Calculated properties

When BrO6SrTl in P312 (on the lattice of SrTlO6I) is calculated with r²SCAN, the C33 is 76.54 GPa, the C44 is 26.65 GPa, the Poisson's ratio (Voigt–Reuss–Hill average) is 0.299, the polycrystalline longitudinal sound velocity is 4.391 km s⁻¹, the transverse elastic wave velocity in the polycrystal is 2.352 km s⁻¹ and the θ_D^el is 314.7 K. When PdAuSb4 in P4/mmm is calculated with r²SCAN, the C33 is 117.3 GPa, the C44 is 5.92 GPa, the Poisson's ratio (Voigt–Reuss–Hill average) is 0.444, the polycrystalline longitudinal sound velocity is 3.387 km s⁻¹, the transverse elastic wave velocity in the polycrystal is 1.080 km s⁻¹ and the θ_D^el is 124.8 K. When BiHInTl in P3m1 is calculated with rev-vdW-DF2, the C33 is 22.18 GPa, the C44 is 19.94 GPa and the Poisson's ratio (Voigt–Reuss–Hill average) is 0.236. We ran r²SCAN on In3N6Sc2Y in P3m1 and found that its C33 is 363.4 GPa, its C44 is 93.65 GPa, its Poisson's ratio (Voigt–Reuss–Hill average) is 0.254, its polycrystalline longitudinal sound velocity is 7.125 km s⁻¹, its transverse elastic wave velocity in the polycrystal is 4.090 km s⁻¹ and its θ_D^el is 581.4 K. When Mg2Pt9Ru in P4/mmm is calculated with GGA-PBEsol, the C33 is 331.4 GPa, the C44 is 120.8 GPa, the Poisson's ratio (Voigt–Reuss–Hill average) is 0.316, the polycrystalline longitudinal sound velocity is 4.563 km s⁻¹, the transverse elastic wave velocity in the polycrystal is 2.369 km s⁻¹ and the θ_D^el is 321.2 K. We ran LDA on Al2BiSb in P-4m2 and found that its C33 is 76.04 GPa, its C44 is 35.36 GPa, its Poisson's ratio (Voigt–Reuss–Hill average) is 0.271, its polycrystalline longitudinal sound velocity is 4.069 km s⁻¹, its transverse elastic wave velocity in the polycrystal is 2.280 km s⁻¹ and its θ_D^el is 242.8 K. We ran r²SCAN on NiP2W in P63/mmc and found that its C33 is 378.1 GPa, its C44 is 151.6 GPa, its Poisson's ratio (Voigt–Reuss–Hill average) is 0.250, its polycrystalline longitudinal sound velocity is 6.254 km s⁻¹, its transverse elastic wave velocity in the polycrystal is 3.610 km s⁻¹ and its θ_D^el is 502.0 K. We ran GGA-PBEsol on Hf5Ru3 in P4/mmm (on the lattice of Ti5Ru3) and found that its C33 is 479.1 GPa, its C44 is 150.5 GPa, its Poisson's ratio (Voigt–Reuss–Hill average) is 0.321, its polycrystalline longitudinal sound velocity is 5.607 km s⁻¹, its transverse elastic wave velocity in the polycrystal is 2.880 km s⁻¹ and its θ_D^el is 392.9 K. When CSeTa2Te in P3m1 is calculated with r²SCAN+D3(BJ), the C33 is 76.47 GPa, the C44 is 25.67 GPa and the Poisson's ratio (Voigt–Reuss–Hill average) is 0.203. When BiFS in P4/nmm is calculated with AM05, the C33 is 164.9 GPa, the C44 is 23.14 GPa and the Poisson's ratio (Voigt–Reuss–Hill average) is 0.338. When BiBr6CdCs in P312 is calculated with GGA-PBEsol, the C33 is 11.48 GPa, the C44 is 4.97 GPa, the Poisson's ratio (Voigt–Reuss–Hill average) is 0.347, the polycrystalline longitudinal sound velocity is 2.038 km s⁻¹, the transverse elastic wave velocity in the polycrystal is 0.987 km s⁻¹ and the θ_D^el is 96.15 K. When AgNi2InSb in P3m1 is calculated with r²SCAN, the C33 is 172.1 GPa, the C44 is 51.25 GPa, the Poisson's ratio (Voigt–Reuss–Hill average) is 0.317, the polycrystalline longitudinal sound velocity is 4.462 km s⁻¹, the transverse elastic wave velocity in the polycrystal is 2.309 km s⁻¹ and the θ_D^el is 299.3 K. We ran GGA-PBEsol on Ir3Nb in P63/mmc and found that its C33 is 696.3 GPa, its C44 is 180.2 GPa, its Poisson's ratio (Voigt–Reuss–Hill average) is 0.251, its polycrystalline longitudinal sound velocity is 5.716 km s⁻¹, its transverse elastic wave velocity in the polycrystal is 3.297 km s⁻¹ and its θ_D^el is 445.7 K. We ran GGA-PBEsol on Mg2O6SbY in R3 and found that its C33 is 222.2 GPa, its C44 is 83.97 GPa, its Poisson's ratio (Voigt–Reuss–Hill average) is 0.271, its polycrystalline longitudinal sound velocity is 7.044 km s⁻¹, its transverse elastic wave velocity in the polycrystal is 3.947 km s⁻¹ and its θ_D^el is 576.5 K. When Al8Cu in I4/mmm is calculated with HSE, the C33 is 151.6 GPa, the C44 is 46.73 GPa, the Poisson's ratio (Voigt–Reuss–Hill average) is 0.279, the polycrystalline longitudinal sound velocity is 6.757 km s⁻¹, the transverse elastic wave velocity in the polycrystal is 3.742 km s⁻¹ and the θ_D^el is 495.3 K. When C4Ga4Si in P63mc (on the lattice of Al4SiC4) is calculated with GGA-PBEsol, the C33 is 419.6 GPa, the C44 is 110.0 GPa, the Poisson's ratio (Voigt–Reuss–Hill average) is 0.241, the polycrystalline longitudinal sound velocity is 8.001 km s⁻¹, the transverse elastic wave velocity in the polycrystal is 4.676 km s⁻¹ and the θ_D^el is 689.5 K. We ran GGA-PBEsol on BaCuGe2Zn in I-4m2 and found that its C33 is 101.7 GPa, its C44 is 48.66 GPa, its Poisson's ratio (Voigt–Reuss–Hill average) is 0.250, its polycrystalline longitudinal sound velocity is 4.255 km s⁻¹, its transverse elastic wave velocity in the polycrystal is 2.455 km s⁻¹ and its θ_D^el is 298.9 K. We ran r²SCAN on Br6GaTi in R-3 and found that its C33 is 65.84 GPa, its C44 is 25.39 GPa, its Poisson's ratio (Voigt–Reuss–Hill average) is 0.187, its polycrystalline longitudinal sound velocity is 3.455 km s⁻¹, its transverse elastic wave velocity in the polycrystal is 2.143 km s⁻¹ and its θ_D^el is 234.6 K. When KS2Yb in P63/mmc is calculated with r²SCAN, the C33 is 88.29 GPa, the C44 is 28.24 GPa, the Poisson's ratio (Voigt–Reuss–Hill average) is 0.235, the polycrystalline longitudinal sound velocity is 4.488 km s⁻¹, the transverse elastic wave velocity in the polycrystal is 2.640 km s⁻¹ and the θ_D^el is 298.6 K. When BiBrPo in P3m1 is calculated with vdW-DF-cx, the C33 is 42.85 GPa, the C44 is 21.67 GPa and the Poisson's ratio (Voigt–Reuss–Hill average) is 0.286. When AgC2Rb in P4/mmm is calculated with r²SCAN, the C33 is 267.7 GPa, the C44 is 1.68 GPa and the Poisson's ratio (Voigt–Reuss–Hill average) is 0.298. We ran GGA-PBEsol on NNbTi in P4/nmm (on the lattice of ZrNbN) and found that its C33 is 280.5 GPa, its C44 is 68.13 GPa, its Poisson's ratio (Voigt–Reuss–Hill average) is 0.287, its polycrystalline longitudinal sound velocity is 5.821 km s⁻¹, its transverse elastic wave velocity in the polycrystal is 3.182 km s⁻¹ and its θ_D^el is 437.1 K. We ran GGA-PBEsol on AlCTi2 MAX phase and found that its C33 is 285.0 GPa, its C44 is 116.9 GPa, its Poisson's ratio (Voigt–Reuss–Hill average) is 0.175, its polycrystalline longitudinal sound velocity is 8.648 km s⁻¹, its transverse elastic wave velocity in the polycrystal is 5.425 km s⁻¹ and its θ_D^el is 744.8 K. Measurements on it find a Poisson's ratio of 0.19 (polycrystal, ultrasonic speeds of sound), a longitudinal speed of sound of 8.53 km/s (by ultrasonic pulse echo, on a polycrystal), a transverse speed of sound of 5.423 km/s (polycrystal, resonant ultrasound spectroscopy) and a Debye temperature of 741 K (polycrystal, from elastic constants, resonant ultrasound spectroscopy). We ran r²SCAN on AlCo2Pb2 in P-3m1 and found that its C33 is 45.41 GPa, its C44 is 1.25 GPa and its Poisson's ratio (Voigt–Reuss–Hill average) is 0.379. We ran r²SCAN on Fe2P-type GePt2 and found that its C33 is 212.7 GPa, its C44 is 73.68 GPa, its Poisson's ratio (Voigt–Reuss–Hill average) is 0.414, its polycrystalline longitudinal sound velocity is 3.787 km s⁻¹, its transverse elastic wave velocity in the polycrystal is 1.447 km s⁻¹ and its θ_D^el is 196.1 K. We ran r²SCAN on HfInZr4 in P4/mmm and found that its C33 is 115.7 GPa, its C44 is 55.14 GPa, its Poisson's ratio (Voigt–Reuss–Hill average) is 0.331, its polycrystalline longitudinal sound velocity is 4.258 km s⁻¹, its transverse elastic wave velocity in the polycrystal is 2.142 km s⁻¹ and its θ_D^el is 251.9 K. We ran r²SCAN on FeGa4Ge2Sc2 in I4/mmm and found that its C33 is 178.7 GPa, its C44 is 44.70 GPa, its Poisson's ratio (Voigt–Reuss–Hill average) is 0.286, its polycrystalline longitudinal sound velocity is 5.146 km s⁻¹, its transverse elastic wave velocity in the polycrystal is 2.818 km s⁻¹ and its θ_D^el is 363.6 K. When ScAgTe2 in P3m1 is calculated with GGA-PBEsol, the C33 is 82.45 GPa, the C44 is 12.40 GPa, the Poisson's ratio (Voigt–Reuss–Hill average) is 0.379, the polycrystalline longitudinal sound velocity is 3.513 km s⁻¹, the transverse elastic wave velocity in the polycrystal is 1.554 km s⁻¹ and the θ_D^el is 171.9 K. When ClCsF6 in R-3m is calculated with GGA-PBEsol, the C33 is 14.96 GPa, the C44 is 2.93 GPa, the median ħω of optical transitions is 6.886 eV, the Poisson's ratio (Voigt–Reuss–Hill average) is 0.359, the polycrystalline longitudinal sound velocity is 2.138 km s⁻¹ and the transverse elastic wave velocity in the polycrystal is 1.003 km s⁻¹. When HgS3Sn2 in I4/mmm is calculated with r²SCAN+rVV10, the C33 is 98.20 GPa, the C44 is 7.49 GPa, the Poisson's ratio (Voigt–Reuss–Hill average) is 0.373, the polycrystalline longitudinal sound velocity is 3.708 km s⁻¹, the transverse elastic wave velocity in the polycrystal is 1.668 km s⁻¹ and the θ_D^el is 197.5 K. We ran r²SCAN on F6HgPt in R-3 (on the lattice of NiHgF6) and found that its C33 is 83.69 GPa, its C44 is 25.63 GPa, its Poisson's ratio (Voigt–Reuss–Hill average) is 0.415, its polycrystalline longitudinal sound velocity is 3.524 km s⁻¹, its transverse elastic wave velocity in the polycrystal is 1.344 km s⁻¹ and its θ_D^el is 195.3 K. We ran GGA-PBEsol on PbSe6Sr5 in P-31m (on the lattice of Sr5PbTe6) and found that its C33 is 60.60 GPa, its C44 is 11.38 GPa, its Poisson's ratio (Voigt–Reuss–Hill average) is 0.158, its polycrystalline longitudinal sound velocity is 3.026 km s⁻¹, its transverse elastic wave velocity in the polycrystal is 1.928 km s⁻¹ and its θ_D^el is 190.6 K.